DFT results

We ran DFT (LDA) on AlGePt5 (space group #123) and found that its DOS within ~0.2 eV of EF is 0.451 states/eV per atom.
When B11 AuTi ((001)-plane biaxial strain: +2%, cell clamped out of plane) is calculated with hybrid DFT (HSE06), the DOS within ~0.2 eV of EF is 0.414 states/eV per atom and the ⟨vF⟩ is 5.567 10⁵ m/s.
We ran LDA+U on C2FeSc (space group #38) (using the ErFeC2 cell parameters) and found that its DOS within ~0.2 eV of EF is 0.755 states/eV per atom, its ⟨vF⟩ is 2.096 10⁵ m/s, its spin polarization near the Fermi level is -5.00 % and its largest atomic spin magnetic moment is 0.293 Bohr magnetons.
We ran BEEF-vdW on W5Ge (space group Cmmm) (on the lattice of V5Ge) and found that its DOS within ~0.2 eV of EF is 0.624 states/eV per atom.
We ran hybrid DFT (HSE06) on GeH6Zn (space group #148) and found that its DOS within ~0.2 eV of EF is 0.089 states/eV per atom.
We ran DFT (LDA) on FeTe5 (space group #65) and found that its DOS within ~0.2 eV of EF is 0.935 states/eV per atom, its spin polarization near the Fermi level is -41.85 %, its largest atomic spin magnetic moment is 1.599 Bohr magnetons and its orbital moment of the most magnetic element is 0.200 Bohr magnetons.
We ran BLYP on Al4IrNi2Ru (space group #25) and found that its DOS within ~0.2 eV of EF is 0.475 states/eV per atom.
We ran DFT (PBEsol) on Fe3Ge (space group #225) and found that its DOS within ~0.2 eV of EF is 0.761 states/eV per atom, its ⟨vF⟩ is 2.717 10⁵ m/s, its spin polarization near the Fermi level is -21.28 % and its largest atomic spin magnetic moment is 2.523 Bohr magnetons. In the lab, Fe3Ge (Pm-3m) shows an ordered moment of 2.2 μB (for Fe, magnetization and Mossbauer spectroscopy).
We ran DFT (r2SCAN) on AuBa2Sr (space group #59) and found that its DOS within ~0.2 eV of EF is 1.126 states/eV per atom.
When Ag2CoCu3Sn2 (space group #6) (under an applied pressure of 8 GPa) is calculated with WC, the DOS within ~0.2 eV of EF is 0.483 states/eV per atom.
We ran r2SCAN+D3(BJ) on 1T-S2Ta (space group #164) (+1% axial strain in the [11-20] direction) and found that its DOS within ~0.2 eV of EF is 0.516 states/eV per atom, its ⟨vF⟩ is 5.248 10⁵ m/s, its E_strain is 0.904 meV atom⁻¹ and its uniaxial stress (+ tensile, − compressive) is 1.524 GPa.
We ran optB88-vdW on MoPd8 (space group #139) (remark: doubtful: the average over energy may be far from the value at the Fermi level itself, and can even change the other way) and found that its DOS within ~0.2 eV of EF is 0.887 states/eV per atom.
When HfOSc2 (space group #194) is calculated with HSEsol, the DOS within ~0.2 eV of EF is 0.587 states/eV per atom.
We ran DFT (PBEsol) on Co3Eu2RuSi4 (space group #21) (uniaxial ε_[010] = +3%, ε⊥ = 0) and found that its DOS within ~0.2 eV of EF is 1.183 states/eV per atom, its spin polarization near the Fermi level is 63.39 %, its largest atomic spin magnetic moment is 6.628 Bohr magnetons, its E_strain is 6.935 meV atom⁻¹ and its uniaxial stress (+ tensile, − compressive) is 4.612 GPa.
We ran hybrid DFT (HSE06) on Fe2P-type Pd2Si ((11-20)-plane biaxial strain: -3%) and found that its DOS within ~0.2 eV of EF is 0.159 states/eV per atom, its E_strain is 13.46 meV atom⁻¹ and its average of the two in-plane principal stresses (tension taken as positive) is -5.220 GPa.
We ran HSEsol on CoGe2NiPt2 (space group #115) and found that its DOS within ~0.2 eV of EF is 0.262 states/eV per atom.